DFT results

SnSr3Se (space group Pm-3m) by DFT-r2SCAN -> volume 38.9 Å³ per atom
Cs2TaOBr5 (space group I4mm) by DFT-HSE06 -> volume 36.3 Å³ per atom
LaP2 (space group Fm-3m) by rSCAN -> volume 26.5 Å³ per atom [experimental value: LaP2 (Cc): volume = 22.77 Å³/atom (diffraction)]
L12 Rh3V, +2.4% biaxial strain in the (111) plane by TM -> volume 13.9 Å³ per atom [experimental value: unstrained Rh3V (Pm-3m): volume = 13.55 Å³/atom (diffraction)]
BaSr2O3 (space group C2/m) by DFT-r2SCAN -> volume 18.5 Å³ per atom
LuAgSSe (space group C2/m) by DFT-r2SCAN -> volume 24.1 Å³ per atom
BaYCu2Si2 (space group P-3m1) by PET-OMat-S (machine-learned potential) -> volume 21.7 Å³ per atom
Ga6SeTe8 (space group P3m1) by rev-vdW-DF2 -> volume 26.1 Å³ per atom
NiTiO3 (space group R-3) by SevenNet-0 (machine-learned potential) -> volume 10.5 Å³ per atom
PdY8 (space group P-62m), -0.8% biaxial strain in the (0001) plane by DFT-r2SCAN -> volume 30.2 Å³ per atom
C12H24N2Te2 (space group P-1) by rVV10 -> volume 9.8 Å³ per atom
ε-SnAg3 (space group Pmmn), +2% biaxial strain in the (100) plane by PET-OMat-S (machine-learned potential) -> volume 19.8 Å³ per atom [experimental value: unstrained SnAg3 (Pmmn): volume = 18.49 Å³/atom (diffraction)]
C8H8ClNO6 (space group P-1), at 6 GPa by r2SCAN+D3(BJ) -> volume 8.0 Å³ per atom [experimental value: C8H8ClNO6 (P-1) at ambient pressure: volume = 10.37 Å³/atom (223 K, diffraction)]
AlB2N3 (space group C2/m), at 1 GPa by r2SCAN+rVV10 -> volume 10.0 Å³ per atom
GaCoGe (space group Pnma) by DFT-r2SCAN -> volume 14.4 Å³ per atom
CuGaTeS (space group Cc), +1% biaxial strain in the (001) plane by PET-MAD-S 1.6 (machine-learned potential) -> volume 22.8 Å³ per atom